First-principles data

O<sub>16</sub>Sc<sub>5</sub>Sr<sub>4</sub>Y<sub>3</sub> in Pm was studied in DFT (PBEsol), where its bulk modulus equals 140 GPa.
MoAuSe4 in P2/m was studied in SevenNet-0 (machine-learned potential), where its bulk modulus equals 36 GPa.
Within hybrid DFT (HSE06), IrTa in I4<sub>1</sub>/amd is found to have a bulk modulus of 303 GPa.
Within PET-OMat-S (machine-learned potential), VMo2 in P-3m1 is found to have a bulk modulus of 231 GPa.
Within PET-MAD-S 1.6 (machine-learned potential), BaCa<sub>2</sub>F<sub>6</sub>Sr<sub>3</sub> in C2/m is found to have a bulk modulus of 43 GPa.
BrClH<sub>4</sub>O<sub>2</sub>Sr in Cm was studied in DFT (r2SCAN), where its bulk modulus equals 14 GPa.
Hf2Zr2CN3 in P4mm was studied in PET-OMat-S (machine-learned potential), where its bulk modulus equals 234 GPa.
Cl<sub>4</sub>InK<sub>2</sub>Rb in P2/m was studied in PET-OMat-S (machine-learned potential), where its bulk modulus equals 17 GPa.
CsIO<sub>6</sub>Sr<sub>2</sub> in R-3 was studied in DFT (PBEsol), where its bulk modulus equals 55 GPa.
Within DFT (PBEsol), Al<sub>6</sub>C<sub>6</sub>Ca<sub>2</sub>Mg in P-31m is found to have a bulk modulus of 132 GPa.
LuVN2 in P63/mmc was studied in PET-MAD-S 1.6 (machine-learned potential), where its bulk modulus equals 227 GPa.
Within rVV10, Hf<sub>3</sub>S<sub>4</sub>Te<sub>2</sub> in P-3m1 is found to have a bulk modulus of 34 GPa.
Within MACE-MPA-0 (machine-learned potential), GePb<sub>2</sub>SiTe<sub>8</sub> in C2/m is found to have a bulk modulus of 28 GPa.
Within DFT (PBEsol), CsLaTe2 in P63/mmc is found to have a bulk modulus of 27 GPa.
Within PET-OMat-S (machine-learned potential), Ge<sub>4</sub>Hf<sub>4</sub>NiPt<sub>3</sub> in R3m is found to have a bulk modulus of 147 GPa.
Co<sub>4</sub>CuNb<sub>3</sub> in I4/mmm was studied in DFT (PBEsol), where its bulk modulus equals 229 GPa.
Ta3Nb3CN2 in P3m1 was studied in PET-OMAD-S (machine-learned potential), where its bulk modulus equals 235 GPa.
Within DFT (PBEsol), MgNi<sub>4</sub>Sb in C2/m is found to have a bulk modulus of 156 GPa.
Within MACE-MPA-0 (machine-learned potential), Au<sub>7</sub>Mn in I4/mmm (remark: doubtful) is found to have a bulk modulus of 127 GPa.
PdZn<sub>2</sub> in P4/mmm was studied in PET-MAD-S 1.6 (machine-learned potential), where its bulk modulus equals 94 GPa.
Within PET-OMAD-S (machine-learned potential), Lu<sub>2</sub>O<sub>12</sub>WY<sub>4</sub> in P-1 is found to have a bulk modulus of 138 GPa.
Within MACE-MPA-0 (machine-learned potential), GeIr<sub>3</sub>Mn<sub>3</sub>Mo<sub>3</sub>Si<sub>2</sub> in Imm2 is found to have a bulk modulus of 245 GPa.
C<sub>3</sub>Nb<sub>2</sub>Si<sub>3</sub>W<sub>4</sub> in P3m1 was studied in PET-MAD-S 1.6 (machine-learned potential), where its bulk modulus equals 235 GPa.
CaMg3Rh4N4 in I4/mmm was studied in SevenNet-l3i5 (machine-learned potential), where its bulk modulus equals 128 GPa.
In5GaAs3P3 in P3m1 was studied in PET-MAD-S 1.6 (machine-learned potential), where its bulk modulus equals 61 GPa.
As<sub>2</sub>CdRb<sub>2</sub>Sr in P-4m2 was studied in DFT (PBEsol), where its bulk modulus equals 24 GPa.
Within DFT (PBEsol), AgCu<sub>2</sub>Ti in Fm-3m is found to have a bulk modulus of 151 GPa.
Na<sub>2</sub>SSe<sub>5</sub>Tl<sub>2</sub> in Cm was studied in DFT (PBEsol), where its bulk modulus equals 18 GPa.
Mg2Zn3SSe4 in R3m was studied in PET-OMat-S (machine-learned potential), where its bulk modulus equals 53 GPa.
Within SevenNet-0 (machine-learned potential), AlCsCuF<sub>6</sub> in C2 is found to have a bulk modulus of 30 GPa.
Within PET-OMAD-S+D3(BJ) (machine-learned potential), In7P2As3Sb2 in R3m is found to have a bulk modulus of 56 GPa.
In the lab, CuGaO2 (delafossite, R-3m) shows a bulk modulus of 202 GPa (powder). 2H-copper(I) gallium oxide was studied in DFT (r2SCAN), where its bulk modulus equals 176 GPa.